- Ca-substituted perovskite SrTiO3 (2 Ca on Sr sites per 8 formula units), Pmm2 structure, single quasi-random cell, no applied stress, pseudo-cubic axes a, b, c from shortest to longest: r2SCAN+rVV10 (remark: not checked against measurements) lattice constant a 3.868 Å, cell length b 3.872 Å, lattice constant c 3.902 Å, cell volume per formula unit 58.45 Å^3
- yttrium- and germanium-doped Pca2_1 Hf0.5Zr0.5O2 with the two dopants on 12.5% and 6.25% of the cation sites respectively and 3.12% of the O sites vacant for charge compensation, unstressed, disorder represented by a single Hf13Zr13Y4Ge2O62 quasirandom cell: PBEsol (remark: not checked against measurements) a 5.236 Å, b-axis length 5.078 Å, c 5.102 Å
- zinc and zirconium co-doped GaN, hexagonal BN-like polymorph with planarity enforced, 12.5% and 12.5% of cation sites respectively, unstressed, disorder represented by a single Ga36Zn6Zr6N48 quasirandom cell: r²SCAN (remark: not checked against measurements) a 3.369 Å, c 4.764 Å
- tetragonal LaRu2As2 (I4/mmm): r²SCAN lattice constant a 4.174 Å, lattice constant c 10.962 Å [expt.: a = 4.182, c = 10.59 Å (295 K, powder X-ray diffraction)]
- Al0.75Sc0.25N with 8.33% cation-site B doping in the layered-hexagonal (h-BN-type) phase, layers held planar, unstressed, disorder represented by a single Al32Sc12B4N48 quasirandom cell: r2SCAN+rVV10 (remark: not checked against measurements) a 3.348 Å, c 4.344 Å
- polar Pca2₁ phase of HfO2 with 6.25 cat.% In and compensating vacancies on 1.56% of O sites, (001) growth plane, +2% biaxial strain, disorder represented by a single quasi-random Hf30In2O63 supercell: LDA (remark: not checked against measurements) a 5.287 Å, b-axis length 5.087 Å, c 4.952 Å
- wz-AlN:Mg,Zr with 8.33% Mg and 8.33% Zr as percentages of all cation sites, (0001) growth plane, -1% biaxial strain, disorder represented by a single quasi-random Al40Mg4Zr4N48 supercell: r2SCAN+rVV10 (remark: not checked against measurements) a 3.142 Å, c 5.041 Å
- Dy-doped wurtzite GaN with Dy on 4.17% of cation sites, unstressed, disorder represented by a single Ga46Dy2N48 quasirandom cell: r2SCAN+rVV10 (remark: not checked against measurements) a 3.202 Å, c 5.200 Å
- polar o-Hf0.5Zr0.5O2 with 6.25% of the cations replaced by Ti, (001) growth plane, +1% biaxial strain, disorder represented by a single quasi-random Hf15Zr15Ti2O64 supercell: LDA (remark: not checked against measurements) a 5.237 Å, b-axis length 5.026 Å, c 4.967 Å
- polar Pca2₁ phase of HfO2 with 18.8 cat.% Sc and compensating vacancies on 4.69% of O sites, unstressed, disorder represented by a single Hf26Sc6O61 quasirandom cell: r²SCAN (remark: not checked against measurements; the polar phase is strongly distorted; a more distorted form of the stress-free polar phase is lower) a 5.185 Å, b-axis length 5.049 Å, c 5.075 Å
- vacancy-compensated, anion-doped Pca2₁ ZrO2 with N on 3.12% of anion sites and 1.56% of O sites empty, epitaxial (111) film, in-plane biaxial strain of -2%, Zr32O61N2 supercell: r²SCAN (remark: not checked against measurements) a 5.235 Å, b-axis length 5.052 Å, c 5.084 Å
- Nd-doped wurtzite AlN with Nd on 8.33% of cation sites, unstressed, disorder represented by a single Al44Nd4N48 quasirandom cell: HSE06 (remark: not checked against measurements) a 3.177 Å, c 5.051 Å
- w-Zn0.67Mg0.33O with 4.17% Al and 2.08% compensating vacancies on the cation sublattice, unstressed, disorder represented by a single Zn29Mg16Al2O48 quasirandom cell: r²SCAN (remark: not checked against measurements) a 3.241 Å, c 5.161 Å
- hexagonal CaAuBi (P63mc): r²SCAN (remark: without dispersion, so weakly bound layers or chains may lie too far apart) lattice constant a 4.806 Å, lattice constant c 7.858 Å
- hexagonal TaN (P-6m2): r²SCAN lattice constant a 2.936 Å, lattice constant c 2.885 Å
- rutile TiO2 with 2 Ti replaced by Ga and 2 by Sb in a supercell of 8 formula units, lowest arrangement found, stress-free, space group Cmmm, the ideal rutile cell's axes a ≤ b: PBEsol (remark: not checked against measurements) lattice constant a 4.621 Å, cell length b 4.621 Å, lattice constant c 2.988 Å, cell volume per formula unit 31.91 Å^3, maximum deviation of the cell angles from 90° 0.1 °
- AlN with 16.7% cation-site Y doping in the layered-hexagonal (h-BN-type) phase, layers held planar, on a wurtzite-phase (0001) template at 0% epitaxial strain, single quasirandom Al40Y8N48 supercell: r2SCAN+rVV10 (remark: not checked against measurements) a 3.224 Å, c 4.668 Å
- B3-type Al0.75Sc0.25N:Ti with cation-site occupancies of 18.8% Ti and 6.25% compensating vacancies, unstressed, disorder represented by a single Al24Sc12Ti9N48 quasirandom cell: LDA (remark: not checked against measurements) a 4.495 Å
- wz-AlN:Ca,Zr with 16.7% Ca and 16.7% Zr as percentages of all cation sites, (0001) growth plane, -3% biaxial strain, disorder represented by a single quasi-random Al32Ca8Zr8N48 supercell: r2SCAN+rVV10 (remark: not checked against measurements) a 3.206 Å, c 5.302 Å
- zinc blende AlN with Mg on 16.7% of the cation sites and Si on 16.7% of the cation sites, stress-free, one quasi-random Al32Mg8Si8N48 cell: r2SCAN+rVV10 (remark: not checked against measurements) a 4.378 Å
- wz-AlN:Sr,Ti with 12.5% Sr and 12.5% Ti as percentages of all cation sites, unstressed, disorder represented by a single Al36Sr6Ti6N48 quasirandom cell: r²SCAN (remark: not checked against measurements) a 3.243 Å, c 5.131 Å
- wurtzite ZnO with Mg on 66.7% of the cation sites, stress-free, one quasi-random Mg32Zn16O48 cell: r2SCAN+rVV10 (remark: not checked against measurements) a 3.257 Å, c 5.101 Å
- Hf0.5Zr0.5O2 with tungsten on 6.25% of its cation sites and charge-compensating vacancies on 3.12% of its cation sites, in the polar orthorhombic Pca2_1 phase, unstressed, disorder represented by a single Zr15Hf14W2O64 quasirandom cell: LDA (remark: not checked against measurements) a 5.197 Å, b-axis length 4.976 Å, c 5.000 Å
- cubic zinc-blende GaN with 25% of the cations substituted by Mg and 12.5% by Ta, unstressed, disorder represented by a single Ga30Mg12Ta6N48 quasirandom cell: PBEsol (remark: not checked against measurements) a 4.594 Å